Calculated properties

Calculations on tetragonal MgAt2 (No. 137) with DFT-LDA yield a formation energy of -0.9 eV per atom.
Calculations on Ca2Zn4B4ON (Cmmm) (on the lattice of Ca2Co4B4ON) with DFT-LDA yield a density of states within about 0.4 eV of the Fermi level of 0.223 states/eV per atom.
Calculations on rhombohedral GaBP2 (No. 160) with DFT-LDA yield a volume of 15 Å³ per atom.
Calculations on tetragonal LaSc2Ni (No. 123) with HISS+SOC yield a density of states within about 0.2 eV of the Fermi level of 0.830 states/eV per atom and a mean Fermi velocity of 4.127 10⁵ m/s.
Calculations on orthorhombic Al4P3As (No. 38) (-4.5% biaxial strain parallel to (010), zero out-of-plane strain) with TASK yield a calculated band gap of 1.7 eV.
Calculations on monoclinic YP5 (No. 11) (-1.6% strain applied along the [010] axis) with HSE yield a lattice constant a of 4.973 Å, a lattice constant b of 9.235 Å, a lattice constant c of 5.358 Å, a density of 3.362 g/cm³, a mean distance to the nearest neighbour of 2.291 Å and a shortest distance from Y to its first shell of neighbours of 2.929 Å.
With PET-MAD-S 1.6 (machine-learned potential), we obtain for monoclinic SnZn3TeSe3 (No. 6) a bulk modulus of 41 GPa.
With vdW-DF2, we obtain for TiSTe (C2/m) a volume of 27 Å³ per atom.
Calculations on tetragonal MnGaGe (No. 129) (-0.8% strain applied along the [100] axis) with HSE (remark: without LO-TO splitting) yield a highest zone-center phonon frequency of 241 cm⁻¹.
With r²SCAN, we obtain for tetragonal TiCoAl2 (No. 123) a volume of 14 Å³ per atom.
Calculations on tetragonal CaCuO2 (No. 123) with r²SCAN yield a volume of 12 Å³ per atom.
Calculations on B2 YAl with GAM yield a formation energy of -0.3 eV per atom.
With PET-OMat-S (machine-learned potential), we obtain for trigonal Cr2MoRh9 (No. 164) a volume of 14 Å³ per atom.
With SCAN0, we obtain for BaMgO2 (P4/nmm) (at 8 GPa) a calculated band gap of 5.3 eV.
With optB86b-vdW, we obtain for tetragonal PtS (No. 131) ((110)-plane biaxial strain: -0.8%) (remark: without LO-TO splitting) a highest zone-center phonon frequency of 467 cm⁻¹.
Calculations on hexagonal Na2AgAuTe2 (No. 187) with HSE yield a density of states within about 0.2 eV of the Fermi level of 0.019 states/eV per atom.
Calculations on monoclinic MgPb2SnSe4 (No. 12) with GGA-PBEsol yield a lowest optical phonon at the zone centre (negative if imaginary) of 48.20 cm⁻¹, a mean lattice thermal conductivity at 300 K of 1.208 W/(m K) and a mean lattice thermal conductivity at 300 K with a single isotope of each element of 1.210 W/(m K).
With DD-r²SCANH, we obtain for monoclinic FrBrCl (No. 12) (under 4 GPa) a calculated smallest direct gap of 4.029 eV.
With r²SCAN, we obtain for Li2YSbTe2Se2 (P2/m) a mean distance from Te to its 6 nearest neighbours of 2.978 Å and a mean distance from Se to its 6 nearest neighbours of 2.978 Å.
Calculations on trigonal SnSi3 (No. 156) with GW (G0W0@r²SCAN) yield a calculated smallest direct gap of 0.752 eV.
Calculations on orthorhombic Cd4S3Se (No. 25) with HSE yield a calculated band gap of 1.8 eV.
With r²SCAN, we obtain for Ta5Nb3AlGaGe2 (P1) a calculated band gap of 0.0 eV.
Calculations on RuPtCuAl (Pmmm) with GGA-PBEsol yield a formation energy of -0.4 eV per atom.
Experiment gives Bi4Te3 (R-3m) a volume of 34.22 Å³/atom (diffraction). Calculations on pilsenite (Bi4Te3) with GGA-PBEsol yield a volume of 34 Å³ per atom.
Calculations on Ca2GaAl (Cmcm) with r²SCAN yield a volume of 25 Å³ per atom.
Calculations on hexagonal MgCdZnO3 (No. 186) with GGA-PBEsol yield an elastic Debye temperature of 353.0 K.
With M06-SX, we obtain for monoclinic NS (No. 14) (under 1.5 GPa) (remark: doubtful: a label or description may not fit the structure that was computed) a calculated band gap of 3.3 eV.
With r²SCAN, we obtain for tetragonal SrCuO2 (+2.25% [110]/[001] shear strain) a mean distance to the nearest neighbour of 2.111 Å, a shortest distance from Sr to its first shell of neighbours of 2.585 Å and a longest distance from Sr to its first shell of neighbours of 2.626 Å.
With DFT-LDA, we obtain for Y3Hg2Ga (P4/mmm) (on the lattice of Y3Au2Ga) a density of states within about 0.2 eV of the Fermi level of 0.971 states/eV per atom.
Calculations on GaNbO4 (I-4) (+1% uniaxial strain along [110]) with GGA-PBEsol yield a lattice constant a of 5.981 Å, a lattice constant c of 8.396 Å, a density of 2.506 g/cm³, a mean distance to the nearest neighbour of 1.823 Å, a shortest distance from O to its first shell of neighbours of 1.822 Å and a longest distance from O to its first shell of neighbours of 1.832 Å.
With GGA-PBEsol, we obtain for tetragonal Au2ZnGeS4 (No. 121) a lowest optical phonon at the zone centre (negative if imaginary) of -40.12 cm⁻¹.
Experimentally, PbHfO3 (perovskite, Pbam) has a band gap of 3.4 eV (optical measurement). With HSE, we obtain for rhombohedral PbHfO3 (No. 160) a calculated band gap of 4.2 eV.